DFT results

r2SCAN run on AgZn2 (P63/mmc) finished: theoretical electronic band gap = 0.0 eV
MS2 run on TaHf3SiGe (Aem2) finished: theoretical electronic band gap = 0.0 eV
TASK run on TaTe4I (P-1), isolated sheet, 2 layers finished: theoretical electronic band gap = 0.8 eV
r2SCAN run on PdPtCo3 (R3m), (11-20) slab, 9.2 Å film finished: theoretical electronic band gap = 0.0 eV
HSE06+D3 run on In2Sb4Te9 (Cm), isolated sheet, 2 layers finished: theoretical electronic band gap = 0.7 eV
r2SCAN run on Sn2S3Se (Cm), isolated sheet, 1 layer finished: theoretical electronic band gap = 1.4 eV
HISS run on ScS (P6_3/mmc), (10-10) slab, 9.2 Å film finished: theoretical electronic band gap = 0.0 eV; vs expt.: bulk ScS (Fm-3m): band gap = 0 eV (metallic, no gap)
HSE03 run on Ca2GaAl2 (C2/m) finished: theoretical electronic band gap = 0.0 eV
HSE06 run on Pd3C (P6_322) finished: theoretical electronic band gap = 0.0 eV
PBEsol run on Ga2Au3Y (C2/m) finished: theoretical electronic band gap = 0.0 eV
LDA run on CuKTe (P6_3/mmc) finished: theoretical electronic band gap = 0.6 eV
HSE06 run on CaAu2In2, (100) film, about 9 Å thick (on the ordered crystal's own axes), with Ge for the outermost In finished: theoretical electronic band gap = 0.0 eV